First-principles data

Within DFT (PBEsol), HfGe2 (space group Cmcm) (-1.5% biaxial strain in the (001) plane) (remark: without LO-TO splitting) is found to have a top zone-centre optical mode of 243 cm⁻¹.
Al5CoLa (space group P4/mmm) was studied in PET-OMat-S (machine-learned potential), where its lowest q = 0 optical phonon frequency ν_opt (minus sign if imaginary) equals 117.8 cm⁻¹.
Al3In2P3As2 (space group R3m) was studied in DFT (r2SCAN), where its V/N equals 23.5 Å3/atom.
fergusonite LaNbO4 (space group C2/c) (+2.4% biaxial strain in the (001) plane) was studied in PET-OMAD-S (machine-learned potential), where its V/N equals 14.3 Å3/atom. In experiments on unstrained LaNbO4 (C2/c), the volume is 13.85 Å³/atom (diffraction).
Within PET-OMAD-S (machine-learned potential), Ca3MgAg5La3 (space group Imm2) is found to have a bulk modulus B of 44 GPa.
Ba6S5Te (space group C2/m) was studied in M05-2X, where its calculated band gap equals 4.90 eV.
Within DFT (r2SCAN), NiPt2Fe (space group P4/mmm) is found to have a lowest q = 0 optical phonon frequency ν_opt (minus sign if imaginary) of 102.0 cm⁻¹.
HgCu2GeS2Te2 (space group Fmm2) was studied in MS-PBEl (remark: doubtful: it includes the strain energy of another functional's geometry), where its formation energy per atom equals -0.12 eV/atom.
Within DFT (LDA), AuCuV6 (space group Pm-3) (remark: doubtful) is found to have a net magnetic moment μ of 0.00 μB/atom.
Within PET-MAD-S 1.6 (machine-learned potential), MoTi2B2 (space group P4/mbm) is found to have a G_VRH of 140.6 GPa, a Young's modulus (Voigt–Reuss–Hill average) of 338.7 GPa, a C11 of 396.5 GPa, a C12 of 107.3 GPa, a C13 of 88.42 GPa and a C33 of 361.4 GPa.
Al3InB2As6 (space group P3m1) was studied in DFT (PBEsol), where its G_VRH equals 38.83 GPa, its Young's modulus (Voigt–Reuss–Hill average) equals 99.75 GPa, its C11 equals 120.7 GPa, its C12 equals 50.91 GPa, its C13 equals 40.86 GPa and its C33 equals 198.2 GPa.
Within DFT (r2SCAN), LiCuGa2Se4 (space group I-42m) is found to have an electron effective mass m* of 0.15 mₑ.